First-principles data

We ran hybrid DFT (HSE06) on SrHgAs₂O₇ in P1̄ and found that its calculated min. direct gap is 3.26 eV and its calculated band gap with SOC is 3.15 eV.
When RbZnP in P63/mmc is calculated with r2SCANh, the calculated min. direct gap is 1.55 eV and the mass per unit volume is 3.85 g cm⁻³.
We ran HSE06+D3 on mercury indium selenide in P2₁/m and found that its calculated min. direct gap is 0.91 eV, its mass per unit volume is 6.53 g cm⁻³ and its energy relative to competing phases is 32 meV per atom. Experimentally, HgIn2Se4 (I-4) has a band gap of 1.45 eV. Experimentally, HgIn2Se4 (defect chalcopyrite, I-4) has a density of 6.3 g/cm³.
When ThHf(CN₂)N₂ in Cmcm is calculated with hybrid DFT (HSE06), the calculated min. direct gap is 2.85 eV.
We ran DFT (r2SCAN) on BiInTeSe₂ in R3m and found that its calculated min. direct gap is 0.79 eV.
We ran hybrid DFT (HSE06) on KBi(IO₃)₄ in Pnc2 and found that its calculated min. direct gap is 4.14 eV and its calculated band gap with SOC is 3.65 eV.
We ran PBE0 on NaCON in R-3c and found that its calculated min. direct gap is 7.20 eV and its mass per unit volume is 2.47 g cm⁻³. In the lab, NaCON (R-3c) shows an optical gap of 5.06 eV (powder, UV/Vis absorption edge).
When barium selenite in P2₁/m is calculated with hybrid DFT (HSE06), the calculated min. direct gap is 5.24 eV.
When RbK₂TbCl₆ in R3 is calculated with DFT (r2SCAN) (remark: 4f levels left out), the calculated min. direct gap is 6.09 eV.
We ran hybrid DFT (HSE06) on RbCu₃Se₂ in P3̄m1 and found that its calculated min. direct gap is 2.87 eV, its mass per unit volume is 4.14 g cm⁻³ and its energy relative to competing phases is -30 meV per atom.
When CaPO3F in P21/m is calculated with DFT (r2SCAN), the calculated min. direct gap is 6.53 eV.
We ran hybrid DFT (HSE06) on TlSnCl3 in Cmc21 and found that its calculated min. direct gap is 3.20 eV and its calculated band gap with SOC is 2.85 eV.